* Mo2ReS5Te (Cm), Bi dopant on a Te site (BiTe), on 1 of 4 sublattice sites: HSE06+D3(BJ) density of states within about 0.4 eV of the Fermi level 0.148 states/eV per atom
* ordered ScSbSe1.5S1.5 (Pm): BEEF-vdW mean electron mass 0.80 electron masses
* yttrium copper silicide (Y2Cu3Si) (Fmmm), neutral Y monovacancy (VY) (next to 8 Cu and 4 Si), 36-atom cell, μ_i = μ_i(pure element): GGA-PBEsol defect formation energy 3.92 eV
* BaLaNiRuO6 (I-4), Fe dopant on a Ru site (FeRu), on 1 of 4 sublattice sites: r²SCAN0 (remark: doubtful: the cell isn't fully relaxed) calculated widest gap near the Fermi level 2.658 eV, calculated gap between filled and empty levels 2.658 eV, net spin moment of the cell 20 μB, largest spin moment on one atom 3.192 μB
* Ca3RhZn3 (P-1), Cu substituting for Zn (3-fold site), 1 in 12: MACE-MPA-0 (machine-learned potential) substitution energy 0.66 eV
* Hf2CoNi6 intermetallic (C2/m), (001)-oriented surface, 11.9 Å thick layer: r²SCAN mean distance to the nearest neighbour 2.444 Å, distance between the film's outermost nuclei 10.05 Å, shortest distance between two atoms 2.322 Å
* Ba8RhPtAg2 intermetallic (P2/m), neutral Rh on the Ag site (RhAg), 24-atom cell, μ_i = μ_i(pure element): GGA-PBEsol defect formation energy 0.06 eV
* orthorhombic perovskite barium metaplumbate, neutral Xe interstitial (Xe_i), periodic cell with 30 atoms: B1WC calculated gap between filled and empty levels 0.616 eV
* Rh4Pt5Zn intermetallic (P4/mmm), (101)-oriented surface, 5.4 Å thick layer: BEEF-vdW density of states within about 0.2 eV of the Fermi level 1.678 states/eV per atom
* BaY2O4 (Fd-3m), neutral Y interstitial, 28-atom cell: AM05 (remark: doubtful: the moment doesn't fit the electron count, so bands are partly filled on this k-mesh) net spin moment of the cell 0.876 μB, largest spin moment on one atom 0.135 μB
* HfIrCuAl intermetallic (F-43m), (110)-oriented surface, 11.0 Å thick layer: vdW-DF-cx calculated band gap 0.00 eV
* calcium magnesium sulfide (Ca5MgS6) (C2/m), (010)-oriented surface, 11.8 Å thick layer: r²SCAN electron affinity 1.73 eV
* cadmium sulphide (CdS) (R3m): HSE calculated widest gap near the Fermi level 2.135 eV, calculated gap between filled and empty levels 2.135 eV [experimental value: CdS (P63mc): band gap = 2.42 eV]
* HT-TiPtGe (Pnma), (001) surface, 7.5 Å film: HSE work function 4.47 eV
* RhCo2Pt (I-4m2), (100) surface, 7.4 Å film: optB88-vdW density of states within about 0.2 eV of the Fermi level 1.510 states/eV per atom, spin polarisation near the Fermi level -46.49 %, largest spin moment on one atom 1.918 μB
* RbCO2 (Pbam), (010) surface, 16.9 Å film: GGA-PBEsol work function 3.84 eV
* silver zinc gallium selenide (AgZn2GaSe4) (Fmm2): r²SCAN calculated band gap 1.25 eV
* SnAu2SbBi2 (Cm): GGA-PBEsol density of states within about 0.4 eV of the Fermi level 0.360 states/eV per atom
* zirconium titanium cobalt selenide (Zr3Ti3CoSe2) (P-62m), Cl dopant on a Se site (ClSe), doped with 25% chlorine: GGA-PBEsol density of states within about 0.4 eV of the Fermi level 0.810 states/eV per atom
* ErMn2Si2 (I4/mmm): r²SCAN (remark: doubtful: it includes the strain energy of another functional's geometry) energy of formation -0.58 eV per atom
* Ta2MoSe4Te2 (P3m1), neutral Ta on the Mo site (TaMo), 36-atom cell, μ_i = μ_i(pure element): rev-vdW-DF2 (remark: doubtful: it includes the strain energy of another functional's geometry) defect formation energy -0.33 eV
* GaAl2Sb3 (P2), Zn substituting for Ga, 1 in 4: GGA-PBEsol calculated widest gap near the Fermi level 0.586 eV, calculated gap between filled and empty levels 0.000 eV
* LaRu2SiAs (100) surface (I4mm), 6.3 Å thick layer: GGA-PBEsol density of states within about 0.2 eV of the Fermi level 0.832 states/eV per atom
* 1T-platinum diselenide, Sb dopant on a Pt site (SbPt), on 1 of 9 sublattice sites: rVV10 density of states within about 0.4 eV of the Fermi level 0.319 states/eV per atom
* ordered GaP0.375As0.625 (R3m), neutral As monovacancy (VAs) (site 1 of 5), 48-atom cell, μ_i = μ_i(pure element): r²SCAN+D3(BJ) (remark: doubtful) defect formation energy 3.73 eV
* Y2Fe2CSi2 (C2/m), Ga substituting for Si, 1 in 8: HSE density of states within about 0.4 eV of the Fermi level 0.290 states/eV per atom
* SrSnSeTe (Pmm2), neutral Sn-on-Te antisite, 32-atom cell: HSE largest spin moment on one atom 0.485 μB
* zirconium vanadium carbide (Zr2VC) (P6_3/mmc), (10-10)-oriented surface, 11.1 Å thick layer: r²SCAN (remark: doubtful: the cells may differ in a second way, such as a distortion that only some of them made, so their differences needn't come from the stated change) net moment 0.06 μB per atom
* magnesium yttrium nickel silicide (MgYNi2Si2) (P-3m1), (11-20)-oriented surface, 8.1 Å thick layer: r²SCAN work function 4.18 eV
* Ti5Nb3CN7 (Cm): HISS density of states within about 0.4 eV of the Fermi level 0.289 states/eV per atom
* barium magnesium platinum germanide (BaMgPtGe2) (I-4m2): HSE (remark: doubtful: it includes the strain energy of another functional's geometry) energy of formation -0.65 eV per atom
* lanthanum cobalt nickel phosphide (LaCoNiP2) (I-4m2), (100)-oriented surface, 3.8 Å thick layer: PET-OMat-S (machine-learned potential) surface energy 1.08 J/m²